Experiment gives NbN (Fm-3m) a shear modulus of 165 GPa (Voigt average of elastic constants measured by neutron scattering), a Young's modulus of 400 GPa (sound velocity), a C11 of 608 GPa (295 K, neutron scattering) and a C12 of 134 GPa (295 K, neutron scattering).
Q: What does r²SCAN give for cubic niobium nitride [Fm-3m]?
A: The density of states within about 0.4 eV of the Fermi level is 0.453 states/eV per atom, the shear modulus (Hill average) is 132.0 GPa, the Young's modulus (Hill average) is 348.8 GPa, the elastic constant C11 is 492.6 GPa, the elastic constant C12 is 320.5 GPa and the elastic constant C13 is 159.6 GPa.

Task: estimate the DFT-LDA result for a sheet of In2SeS.
Answer: lowest optical phonon at the zone centre (negative if imaginary) 40.23 cm⁻¹

Task: estimate the HSEsol result for a sheet of GeBi2Te4 (strained +2% along both in-plane axes).
Answer: calculated smallest direct gap 0.804 eV

Q: What does CHGNet 0.3.0 (machine-learned potential) give for orthorhombic HfWO5 [Pmma]?
A: The bulk modulus is 198 GPa.

Q: What does PBE+U give for Gd8CoAl3 [P63mc]?
A: The largest spin moment on one atom is 7.020 μB.

Q: What does r²SCAN give for trigonal MgAl2CGe [P3m1] (-1.2% uniaxial strain parallel to [0001])?
A: The density of states within about 0.2 eV of the Fermi level is 0.108 states/eV per atom, the energy relative to the unstrained cell is 0.919 meV/atom and the uniaxial stress, positive in tension is -1.594 GPa.

Task: estimate the GGA-PBEsol result for tetragonal FePtNi6 [P4/mmm] (shear strain of +2.25% between the [100] and [001] directions).
Answer: density of states within about 0.2 eV of the Fermi level 1.228 states/eV per atom, spin polarisation near the Fermi level -61.82 %, largest spin moment on one atom 2.798 μB, energy relative to the unstrained cell 2.435 meV/atom and shear stress 3.140 GPa

Experimentally, Ir (Fm-3m) has a product of resistivity and mean free path of 3.8 10⁻¹⁶ Ω m² (film, 295 K, by Fuchs' model, Fuchs-Sondheimer fit of resistivity against thickness).
Task: estimate the GGA-PBEsol result for iridium (under 4.5 GPa pressure).
Answer: density of states within about 0.2 eV of the Fermi level 0.942 states/eV per atom, mean Fermi velocity 7.702 10⁵ m/s, Drude plasma energy (mean over directions) 10.52 eV and resistivity times mean free path, ρλ (mean over directions) 3.722 10⁻¹⁶ Ω m²